Measurements on CeO2 (Fm-3m) find a bulk modulus of 195 GPa (cubic fluorite, single crystal, high-pressure single-crystal XRD).
Q: What does HSEsol give for cubic cerium(IV) oxide?
A: The bulk elastic modulus is 221 GPa.

When ScN (Fm-3m) is measured, the band gap is 0.9 eV.
Task: estimate the r²SCANh result for rocksalt scandium mononitride.
Answer: calculated band gap 0.91 eV

As measured, AgGaS2 (I-42d) has a band gap of 2.62 eV (298 K).
Q: What does revTPSS give for chalcopyrite AGS?
A: The calculated band gap is 1.14 eV.

When CsSnI3 (Pnma) is measured, a = 10.35, b = 4.763, c = 17.684 Å (300 K, diffraction, on the paper's own axes).
Task: estimate the r²SCAN0 result for cesium tin triiodide in Pnma (remark: it relaxed far from the starting structure).
Answer: lattice parameter a 8.839 angstrom, lattice constant b 12.389 angstrom and lattice parameter c 8.559 angstrom